Computed values

Task: estimate the PBE+D3(BJ) result for Mo3NbS8 (P-6m2, #187) (+0.75% uniaxial strain parallel to [0001]).
Answer: V/N 17.7 Å^3/atom

Task: estimate the GGA-PBEsol result for 8H-zinc sulfide.
Answer: V/N 19.2 Å^3/atom
Measurements on it find a volume of 19.71 Å³/atom (8-layer polytype, diffraction).

Task: estimate the PET-MAD-S 1.6 (machine-learned potential) result for wurtzite cadmium sulfide (P6_3mc, #186) (+1% uniaxial strain parallel to [11-20]).
Answer: V/N 25.4 Å^3/atom
Measurements on unstrained CdS (P63mc) find a volume of 25.12 Å³/atom (diffraction).

Q: What does PET-OMat-S (machine-learned potential) give for GeSiO4 (I-4, #82) (+2.4% (110) biaxial strain)?
A: The V/N is 16.5 Å^3/atom.

Q: What does GGA-PBE give for Ba4KP3O (I4/mcm, #140)?
A: The V/N is 30.0 Å^3/atom.

Task: estimate the GGA-PBE result for Hg2Ca3 (P4/mbm, #127) (+0.75% (110) biaxial strain).
Answer: V/N 31.1 Å^3/atom

Q: What does r²SCAN give for TaNbO5 (C2/m) (-3.6% uniaxial strain along [010])?
A: The V/N is 13.5 Å^3/atom.

Task: estimate the rVV10 result for tin monoxide (SnO) (Cmce, #64).
Answer: V/N 18.8 Å^3/atom
In experiments on SnO (P4/nmm), the volume is 17.46 Å³/atom (diffraction).

Q: What does MACE-MPA-0 (machine-learned potential) give for rhombohedral bismuth ferrite?
A: The V/N is 13.1 Å^3/atom.
As measured, BiFeO3 (R3c) has a volume of 12.40 Å³/atom (10 K, diffraction).

Q: What does GGA-PBE give for Ga2Ni3Tb (P6/mmm, #191)?
A: The V/N is 15.1 Å^3/atom.

Q: What does GGA-PBEsol give for ZrO2 (P42/nmc) (+1% uniaxial strain along [110])?
A: The V/N is 11.2 Å^3/atom.
Experimentally, unstrained ZrO2 (P42/nmc) has a volume of 11.13 Å³/atom (diffraction).

Q: What does GGA-PBEsol give for Sn3GeO8 (R-3, #148)?
A: The V/N is 11.0 Å^3/atom.